DFT results

AgCuIn2S4 [No. 82], at p = 4 GPa by HSE (remark: without LO-TO splitting) → top optical phonon 347 cm-1
SnGeSi3 [No. 160] by GGA-PBEsol (remark: without LO-TO splitting) → top optical phonon 463 cm-1
AgInTe2 [I-42m], +1% biaxial strain in the (110) plane by GGA-PBEsol (remark: without LO-TO splitting) → top optical phonon 212 cm-1; vs observed: unstrained AgInTe2 (I-42d): highest zone-centre phonon = 168 cm⁻¹ (far-infrared reflectivity)
CaMo2O4 [No. 141] by HSE (remark: without LO-TO splitting) → top optical phonon 604 cm-1
AgHg2GaS4 [No. 121] by GGA-PBEsol (remark: without LO-TO splitting) → top optical phonon 327 cm-1
VCu5 [No. 65] by r²SCAN (remark: not the ground state; without LO-TO splitting) → top optical phonon 264 cm-1
Ta5Cr [P4/mmm] by HSE (remark: without LO-TO splitting) → top optical phonon 240 cm-1
Ni2CuSi [No. 139] by GGA-PBEsol (remark: without LO-TO splitting) → top optical phonon 313 cm-1
AgSnSb [No. 216], +2.25% axial strain in the [001] direction by DFT-LDA (remark: without LO-TO splitting) → top optical phonon 117 cm-1
NbCo2 [No. 71] by PET-OMat-S (machine-learned potential) (remark: without LO-TO splitting) → top optical phonon 221 cm-1
BaMn2Sn2 [No. 139], shear strain of +0.75% between the [100] and [001] directions by r²SCAN (remark: without LO-TO splitting) → top optical phonon 189 cm-1
In3AlAs2Sb2 [P3m1] by r²SCAN (remark: without LO-TO splitting) → top optical phonon 339 cm-1
LaAu2Sn2 [P21/m] by r²SCAN (remark: without LO-TO splitting) → top optical phonon 180 cm-1
MgCd2ZnSO3 [No. 6] by SevenNet-0 (machine-learned potential) (remark: without LO-TO splitting) → top optical phonon 487 cm-1
FeSi-type RuSi [P213], -3% uniaxial strain along [001] by HSE (remark: without LO-TO splitting) → top optical phonon 468 cm-1
HfPtGe2 [P4/nmm], on the lattice of HfCoGe2 by GGA-PBEsol (remark: without LO-TO splitting) → top optical phonon 251 cm-1
TaVGa2 [No. 38], biaxially strained by +1.6% in the (001) plane, cell otherwise fixed by HSE (remark: without LO-TO splitting) → top optical phonon 296 cm-1
InSn [P4/mmm], +1% uniaxial strain along [100] by GGA-PBEsol (remark: doubtful: the k-mesh, or the interpolation on it, may be too coarse; without LO-TO splitting) → top optical phonon 96 cm-1
ZrNbV2Ge2 [No. 99] by HSEsol (remark: without LO-TO splitting) → top optical phonon 352 cm-1
Ti6Ga2O [No. 164] by GGA-PBEsol (remark: without LO-TO splitting) → top optical phonon 510 cm-1
CuBiOTe [No. 129], -1.5% axial strain in the [100] direction by PET-MAD-S 1.6 (machine-learned potential) (remark: without LO-TO splitting) → top optical phonon 390 cm-1
Rb5HBr3F [No. 8], using the Cs5HBr3F cell parameters by GGA-PBEsol (remark: without LO-TO splitting) → top optical phonon 487 cm-1
V3Mo [No. 123] by GGA-PBEsol (remark: without LO-TO splitting) → top optical phonon 296 cm-1
BaNiSn3 [No. 107] by GGA-PBEsol (remark: without LO-TO splitting) → top optical phonon 206 cm-1